Simulation summary

crystal, space group, case, theory, remark, result, measured
zinc-blende Si₀.₅Ge₀.₅, -, -, DFT-PBE, -, G_VRH 56.21 GPa; E_Hill 134.6 GPa; single-crystal elastic constant C11 130.7 GPa; single-crystal elastic constant C12 45.76 GPa; single-crystal elastic constant C44 67.79 GPa, -
tetragonal Pb₂ZrNbO₆, "P4/mmm, #123", -, DFT-PBEsol, -, enthalpy of formation -2.3 eV/atom, -
trigonal Tl₂Al₂SSe₃, "P3m1, #156", uniaxial strain ∥ [11̄00]: -1.6%, PBE+D3(BJ), -, average transverse strain 0.414 %, -
SnSb2P2I2, R3m, -, DFT-PBE, -, volume 29 Å^3/atom, -
WC-type VC, -, -, WC, -, volume 9 Å^3/atom, VC (Fm-3m): volume 9.14 Å³/atom (diffraction)
CoNi3Si4, Pm, "+3% uniaxial strain along [010], other dimensions held", r²SCAN+rVV10, -, density of states within about 0.2 eV of the Fermi energy 0.284 states/eV per atom, -
trigonal Ga₂AlP₂Sb, "P3m1, #156", -, PET-MAD-S 1.6 (machine-learned potential), -, volume 23 Å^3/atom, -
Ni₂PClBr₂, -, "2D sheet, +1.5% in-plane uniaxial strain perpendicular to the shortest lattice vector", RPBE, doubtful, strain-induced change in total energy 0.724 meV per atom, -
NaCl-type CsF, -, pressurized to 3 GPa, HSE06@PBE, -, computed band gap E_g 7.6 eV, CsF (Fm-3m) at ambient pressure: band gap 9.9 eV
trigonal ordered InSe₀.₅S₀.₅, "P3̄m1, #164", -, DFT-PBE, -, directional harmonic mean hole mass ⟨1/m_h*⟩⁻¹ 0.187 mₑ, -
trigonal In₃Al₂BN₆, "P31m, #157", -, PET-OMat-S (machine-learned potential), -, G_VRH 79.10 GPa; E_Hill 203.7 GPa; single-crystal elastic constant C11 252.4 GPa; single-crystal elastic constant C12 116.2 GPa; single-crystal elastic constant C13 82.54 GPa; single-crystal elastic constant C33 380.0 GPa, -
tetragonal Ta₄WC₅, "I4/m, #87", uniaxial strain ∥ [001]: +3%, DFT-PBE, -, density of states within about 0.2 eV of the Fermi energy 0.363 states/eV per atom; axial stress under uniaxial loading (tensile positive) 15.70 GPa, -